crystal	symmetry	system	experiment	method	remark	highest Γ-point phonon frequency [1/cm]
Tl2SnPbSe3	Cm	-	-	PET-MAD-S 1.6 (machine-learned potential)	without LO-TO splitting	170
SrMg2Y	P4/mmm	-	-	PBEsol	without LO-TO splitting	203
Rb2SeF4Br2	I4/mmm	-	-	SevenNet-l3i5 (machine-learned potential)	without LO-TO splitting	440
PbSi3Ge4	R3m	-0.75% biaxial strain in the (0001) plane	-	PET-MAD-S 1.6 (machine-learned potential)	without LO-TO splitting	399
Ca3AuN	Pm-3m	-	-	HSE03+SOC	without LO-TO splitting	327
rhombohedral Bi	R-3m	+1.6% biaxial strain in the (11-20) plane	unstrained Bi (rhombohedral (A7), R-3m): highest zone-centre phonon 98 cm⁻¹ (Raman)	HSE12	without LO-TO splitting	121
gallium monotelluride	R-3m	-1.5% uniaxial strain along [11-20]	unstrained GaTe (monoclinic layered, C2/m): highest zone-centre phonon 280 cm⁻¹ (300 K, Raman spectroscopy)	rVV10	without LO-TO splitting	268
ordered In0.5Al0.5N	P3m1	+1.6% uniaxial strain along [1-100]	-	PBEsol	without LO-TO splitting	702
LiNaZnS2	C2/c	-	-	r2SCAN	without LO-TO splitting	399
SnGeSi4	P3m1	-	-	PET-OMat-S (machine-learned potential)	without LO-TO splitting	460
Ge7S5SeTe	R3m	-	-	PBEsol	without LO-TO splitting	258
LaPtGe3	I4mm	+1.5% uniaxial strain along [001]	-	MACE-MPA-0 (machine-learned potential)	without LO-TO splitting	212
CoAgTe4	P2/m	-	-	PBEsol	without LO-TO splitting	244
Sb4Se3	R-3m	+1% uniaxial strain along [1-100]	-	r²SCAN+D3(BJ)	without LO-TO splitting	198
K5AuP2	R-3m	-	-	MACE-MPA-0+D3(BJ) (machine-learned potential)	without LO-TO splitting	299
ordered In0.5Al0.5P0.5As0.5	R3m	-	-	r2SCAN	without LO-TO splitting	436
NaAlHfO4	I-4	on the lattice of NaAlVO4	-	PBEsol	without LO-TO splitting	837
Ga4BAs5	R3m	+1% uniaxial strain along [11-20], other dimensions held	-	PBEsol	without LO-TO splitting	613
ordered MoS0.5Se1.5	P-1	-	-	r²SCAN+rVV10	without LO-TO splitting	434
zinc tantalate	P42/mnm	-	-	SevenNet-0 (machine-learned potential)	without LO-TO splitting	847
SrCa2O3	Immm	-	-	SevenNet-0 (machine-learned potential)	without LO-TO splitting	510
CsRbLiInH6	P3m1	-	-	PBEsol	without LO-TO splitting	1328
Ag2P2O7	C2/m	+1.12% shear strain between [001] and [010]	-	r2SCAN	without LO-TO splitting	1111
Sr4HfGe3O12	P-1	-	-	PBEsol	without LO-TO splitting	837